First-principles data

We ran DFT-PBEsol on InNbO2Te2 in P21 (-2% axial strain in the [001] direction) and found that its mean atomic volume is 20.3 Å³/atom.
Measurements on Ba2CaIrO6 (Fm-3m) find a volume of 14.63 Å³/atom (298 K, diffraction). When double perovskite Ba2CaIrO6 is calculated with SevenNet-0 (machine-learned potential), the mean atomic volume is 15.2 Å³/atom.
When CSi2O6 in C2 is calculated with DFT-r2SCAN, the mean atomic volume is 10.3 Å³/atom.
We ran DFT-PBE on NaLi2F3 in P2/m and found that its CBM effective mass is 0.73 mₑ.
We ran DFT (LDA) on SnTiTe4 in P-3m1 (at 3 GPa) and found that its theoretical band-gap energy is 0.00 eV.
When a 2D sheet of GeSnS2Se2 (isotropic in-plane strain of +2.4%) is calculated with DFT-PBEsol, the CBM depth below vacuum is 5.71 eV.
When CuSbS2O8 in Pm is calculated with SCAN, the theoretical band-gap energy is 0.18 eV.
When In5YN6 in P31m is calculated with DFT-PBEsol, the CBM effective mass is 0.09 mₑ.